{"formula": "CdZnS2", "sg": "P-4m2", "case": "at 0.5 GPa", "xc": "GGA-PBEsol", "volume [Å^3/atom]": 21.7}
{"formula": "MgZn2O3", "sg": "Pmm2", "xc": "GGA-PBEsol", "formation energy from the elements [eV per atom]": -1.86}
{"formula": "Zr2Fe2Al", "sg": "Immm", "case": "-1.5% uniaxial strain along [100]", "xc": "r²SCAN", "remark": "without LO-TO splitting", "top zone-centre optical mode [cm^-1]": 346}
{"formula": "Mn2FeZn", "sg": "F-43m", "xc": "GGA-PBEsol", "DOS spin polarization near EF [%]": 39.16}
{"formula": "LaLuCo2Si2", "sg": "Imma", "xc": "GGA-PBEsol", "remark": "without LO-TO splitting", "top zone-centre optical mode [cm^-1]": 385}
{"formula": "Br3F", "sg": "Cmc21", "case": "at 6 GPa", "xc": "HSE06+D3", "maximum first-shell F–neighbour separation r_max [Å]": 1.898, "volume change [%]": -29.93}
{"formula": "NaLiSrSiO4", "sg": "I-4", "case": "-3% biaxial strain in the (001) plane", "xc": "B1WC", "calculated smallest direct gap [eV]": 6.536}
{"formula": "K2RhO2F", "sg": "P-3m1", "xc": "SOGGA11", "elastic stiffness coefficient c33 [GPa]": 110.7, "elastic stiffness coefficient c44 [GPa]": 23.49, "ν_VRH": 0.242, "longitudinal sound velocity vl (polycrystalline) [km s⁻¹]": 5.130, "aggregate shear-wave velocity VS [km s⁻¹]": 2.993, "Debye temperature from elastic constants [K]": 395.5}
{"formula": "L21 MnFe2Si", "observed": "a = 5.67 Å (polycrystal, 295 K, X-ray diffraction)", "xc": "r²SCAN", "unit-cell parameter a [Å]": 5.548, "density [g cm⁻³]": 7.574, "mean nearest-neighbour (NN) spacing [Å]": 2.402, "shortest Mn–neighbor distance in the first coordination shell [Å]": 2.402, "maximum first-shell Mn–neighbour separation r_max [Å]": 2.402}
{"formula": "Cu2Sn", "sg": "P-3m1", "xc": "PBEsol+D3", "formation energy from the elements [eV per atom]": 0.14}
{"formula": "HfMoGa", "sg": "I4mm", "xc": "r²SCAN", "electronic density of states near the Fermi level (within about 0.2 eV) [states/eV per atom]": 0.923, "average band velocity magnitude at EF [10⁵ m/s]": 2.391, "orientationally averaged unscreened plasma frequency [eV]": 3.055, "in-plane Drude plasma frequency [eV]": 2.663, "ħω_p,c [eV]": 3.717, "direction-averaged ρλ [10⁻¹⁶ Ω m²]": 13.72}
{"formula": "SrRhZn", "sg": "P-6m2", "xc": "HSEsol", "volume [Å^3/atom]": 22.4}